Computed values

When AlCoMnTa (F-43m) (at 4.5 GPa) is calculated with DFT-r2SCAN, the unit-cell parameter a is 5.863 angstrom, the ρ is 10.60 g/cm³, the mean distance to the closest neighbouring atom is 2.539 angstrom, the minimum distance from Co to its nearest neighbors is 2.539 angstrom, the longest Co bond length in the first coordination shell is 2.539 angstrom and the volume change is -1.874 %. When NiRhCoAl (Pmmm) is calculated with SevenNet-0 (machine-learned potential), the formation energy per atom is -0.41 eV atom⁻¹. We ran DFT-r2SCAN on SrGeV₂O₈ (P-3) and found that its formation energy per atom is -2.55 eV atom⁻¹. When Nb₂W₅Ta (I4/mmm) is calculated with DFT (LDA), the mean atomic volume is 16.0 A^3/atom. We ran MN15-L on GaMnV (I4mm) (-1.5% uniaxial strain along [001]) and found that its density of electronic states g(E) within roughly 0.2 eV on either side of the Fermi level is 0.934 states/eV per atom and its average electron speed at the Fermi level is 2.470 10⁵ m/s. When PtCo₅Mo₂ (Amm2) is calculated with EAM (force field) (remark: doubtful: it relaxed to a cell whose proportions differ from the given one's by over 8%), the transverse elastic wave velocity in the polycrystal is 2.206 km/s and the Debye temperature (elastic) is 316.5 K. When InCu₅ (P-62m) is calculated with HISS, the density of electronic states g(E) within roughly 0.2 eV on either side of the Fermi level is 0.221 states/eV per atom. We ran DFT-PBEsol on HfVCN (I4₁md) and found that its elastic constant C33 is 507.6 GPa, its elastic constant C44 is 134.1 GPa, its ν (Hill average) is 0.240, its longitudinal sound velocity vl (polycrystalline) is 6.990 km/s, its transverse elastic wave velocity in the polycrystal is 4.086 km/s and its Debye temperature (elastic) is 619.0 K. When GeSi₇C₂ (R3m) (at 2 GPa) is calculated with DFT-PBEsol, the mean atomic volume is 15.9 A^3/atom. We ran DFT-PBEsol on scheelite-type BaMoO4 (I41/a) (-1.5% biaxial strain in the (001) plane) and found that its mean atomic volume is 16.1 A^3/atom. Measurements on unstrained BaMoO4 (I41/a) find a volume of 16.67 Å³/atom (298 K, diffraction). When GaAlBAs3 (Imm2) is calculated with MN15-L, the electron band mass is 0.35 m0. When Kr (Pm-3n) (at 3 GPa) is calculated with HSE06+D3, the lowest q = 0 optical phonon frequency ν_opt (minus sign if imaginary) is 32.02 cm^-1. When AlTe (aluminum monotelluride) (Fm-3m) (+1.5% uniaxial strain along [001]) is calculated with DFT-HSE06, the lowest q = 0 optical phonon frequency ν_opt (minus sign if imaginary) is 82.40 cm^-1. When Nb₃B₄ (Immm) (-2.4% biaxial strain in the (100) plane, other dimensions held) is calculated with DFT-r2SCAN, the mean distance to the closest neighbouring atom is 2.036 angstrom, the minimum distance from Nb to its nearest neighbors is 2.320 angstrom and the longest Nb bond length in the first coordination shell is 2.499 angstrom. We ran r2SCAN+rVV10 on Al₂InIr₃ (P4/mmm) and found that its density of electronic states g(E) within roughly 0.2 eV on either side of the Fermi level is 0.271 states/eV per atom. We ran PET-MAD-S 1.6 (machine-learned potential) on VTa2NbC4 (Cmmm) and found that its modulus of rigidity (Hill average) is 154.1 GPa, its Hill-averaged Young's modulus is 382.5 GPa, its ν (Hill average) is 0.241, its longitudinal sound velocity vl (polycrystalline) is 6.467 km/s, its transverse elastic wave velocity in the polycrystal is 3.778 km/s and its Debye temperature (elastic) is 567.0 K.